MoSeTe, two-dimensional structure, in-plane ε<sub>xx</sub> = ε<sub>yy</sub> = -0.75% by AM05 (remark: doubtful) -> electron affinity χ 4.72 eV
HfZr2Nb2N5 [R3m], at 12 GPa by DFT (r2SCAN) -> relative change in volume ΔV/V<sub>0</sub> -3.786 %
ZnRh<sub>2</sub>O<sub>4</sub> spinel, (001)-plane biaxial strain: -1% by DFT-PBE -> V/N 11.3 A^3/atom [measured: unstrained ZnRh2O4 (Fd-3m): volume = 11.12 Å³/atom (diffraction)]
olivine-type LiMnAsO<sub>4</sub> by DFT (r2SCAN) (remark: not the ground state) -> magnetic moment per atom 0.71 μ_B/atom
CdHgSe<sub>2</sub> [P-4m2] by DFT-PBE -> lowest optical phonon frequency at Γ (imaginary shown as negative) 29.07 cm-1
hexagonal BaZrSe3 [P63/mmc], at 1 GPa by MACE-MPA-0 (machine-learned potential) -> lowest optical phonon frequency at Γ (imaginary shown as negative) -41.93 cm-1
Ruddlesden-Popper Ba<sub>2</sub>PbO<sub>4</sub>, under 20 GPa by DFT-PBE -> V/N 15.8 A^3/atom [measured: Ba2PbO4 (I4/mmm) at ambient pressure: volume = 17.44 Å³/atom (diffraction)]
InGa<sub>4</sub>AlAs<sub>6</sub> [P3m1] by GFN1-xTB (tight binding) (remark: without LO-TO splitting) -> top zone-centre optical mode 338 cm-1
Ba2CrMnO6 [P-3m1], +2% biaxial strain in the (0001) plane by DFT-PBE -> strain along the (0001) plane normal -0.481 %
KNi<sub>2</sub>Se<sub>2</sub> [I4/mmm], biaxially strained by +2% in the (001) plane, cell otherwise fixed by PET-MAD-S 1.6 (machine-learned potential) -> lowest optical phonon frequency at Γ (imaginary shown as negative) -51.15 cm-1
WSTe [P-3m1] by PBE+D3(BJ) -> theoretical min. direct gap 1.527 eV
Si<sub>3</sub>Se<sub>2</sub>O<sub>4</sub> [C2] by DFT-PBE -> unit cell dimension a 5.296 angstrom, b-axis lattice constant 10.44 angstrom, c lattice constant 5.921 angstrom, D<sub>calc</sub> 3.112 g/cm^3, average nearest-neighbor distance 1.776 angstrom, conventional-cell β 92.99 degrees